Computed values

MgCdHgTe3 in C2221 | MN12-SX (remark: doubtful: differences from other cells or methods may come from unequal k-meshes, smearings or other settings) | theoretical E_g (direct): 1.437 eV
InGaAl5P7 in R3m | DFT (PBEsol) | theoretical E_g (direct): 1.438 eV
zinc tin antimonide in I-42d, (110) biaxial strain, ε = -3% | hybrid DFT (HSE06) | theoretical E_g (direct): 0.506 eV | E_strain: 18.19 meV/atom | average in-plane stress (σ_xx + σ_yy)/2 (tensile > 0): -3.135 GPa [experiment: unstrained ZnSnSb2 (I-42d): band gap 0.4 eV]
antimony trisulfide, sheet, uniaxial ε = -0.8% along the shortest lattice translation | DFT-LDA | theoretical E_g (direct): 1.403 eV
GaIn2AlN4 in I4/mmm | hybrid DFT (HSE06) (remark: doubtful) | theoretical E_g (direct): 1.920 eV
Ag2AuGaF6 in C2/m | hybrid DFT (HSE06) | theoretical E_g (direct): 2.670 eV | directionally averaged hole effective mass (harmonic mean): 2.237 m_0
CaZnSiGeN4 in I-4, +1% biaxial strain in the (001) plane | hybrid DFT (HSE06) | theoretical E_g (direct): 3.879 eV | E_strain: 0.932 meV/atom | average in-plane stress (σ_xx + σ_yy)/2 (tensile > 0): 1.302 GPa
SrCF in C2/m, -4.5% biaxial strain in the (001) plane | hybrid DFT (HSE06) | theoretical E_g (direct): 5.359 eV | E_strain: 24.85 meV/atom | average in-plane stress (σ_xx + σ_yy)/2 (tensile > 0): -5.105 GPa
CsLiTeBr4Cl2 in C2 | GW (G0W0@r²SCAN) | theoretical E_g (direct): 4.621 eV
PbGeSi4N8 in I-4, shear strain of +3% between the [100] and [001] directions | DFT (PBEsol) | theoretical E_g (direct): 1.961 eV
Pb3Sn2HgSe6 in C2/m | HSE12 (remark: doubtful) | theoretical E_g (direct): 0.790 eV
Sc3GaAl2N6 in Cm, under uniaxial strain of -0.8% in the [001] direction | DFT (PBEsol) | theoretical E_g (direct): 2.618 eV
Hf2TiGeO8 in Cmmm | evGW0@PBEsol | theoretical E_g (direct): 4.010 eV
Sr2Pb4O4BrCl3 in P1, -3% (001) biaxial strain, out-of-plane dimension fixed | rev-vdW-DF2 | theoretical E_g (direct): 2.364 eV
ilmenite-type cadmium metastannate, under uniaxial strain of +1% in the [11-20] direction | hybrid DFT (HSE06) | theoretical E_g (direct): 2.864 eV | E_strain: 0.735 meV/atom | tension-positive uniaxial stress: 1.824 GPa [experiment: unstrained CdSnO3 (ilmenite, R-3): band gap 3.07 eV]
C18H10Te2 in P21/c | HSE06+D3(BJ) | theoretical E_g (direct): 2.765 eV | directionally averaged hole effective mass (harmonic mean): 2.223 m_0 | arithmetic mean of the Voigt and Reuss shear moduli: 4.60 GPa | Hill Young's modulus E_H: 12.17 GPa | Poisson's ratio ν_H in the Hill approximation: 0.323
AgNCO in R3m | GW (G0W0@PBE) | theoretical E_g (direct): 3.521 eV
TiSnPtS6 in P3m1, (0001) biaxial strain, ε = -1.6% | rev-vdW-DF2 | theoretical E_g (direct): 0.523 eV
AuCuBi2O2S2 in P-4m2 | HSE06+D3(BJ) | theoretical E_g (direct): 1.514 eV | directionally averaged hole effective mass (harmonic mean): 0.466 m_0 | optical transition energy (median): 5.129 eV
Al2PbZrO6 in R3 | DFT-LDA | theoretical E_g (direct): 3.472 eV
AlGa3Sb2As2 in R3m | ωB97X | theoretical E_g (direct): 4.935 eV
BaSr3O3 in Imm2, (001) biaxial strain, ε = +0.5% | PBEsol+D3(BJ) | theoretical E_g (direct): 0.290 eV
NaNbS2 in P-6m2, -3% (0001) biaxial strain, out-of-plane dimension fixed | hybrid DFT (HSE06) | theoretical E_g (direct): 2.233 eV | E_strain: 24.70 meV/atom | average in-plane stress (σ_xx + σ_yy)/2 (tensile > 0): -7.913 GPa
K3TeO3F3 in R3, (0001) biaxial strain, ε = -3% | hybrid DFT (HSE06) | theoretical E_g (direct): 4.801 eV | E_strain: 7.364 meV/atom | average in-plane stress (σ_xx + σ_yy)/2 (tensile > 0): -2.131 GPa